Simulation summary

CsCl-type AuZn
functional: DFT-r2SCAN
V/N: 15.6 Å³ per atom
expt.: volume 15.58 Å³/atom (diffraction)

AgAuZn2 (Fm-3m), (110) surface
functional: RPBE
remark: on (110), nearest to Zn
RPBE energy barrier for dissociative chemisorption of H2(g): 1.36 eV
H2 dissociation TS energy (RPBE): 1.36 eV
final-state energy E_FS for H2 dissociation (adjacent fragments, RPBE): 0.87 eV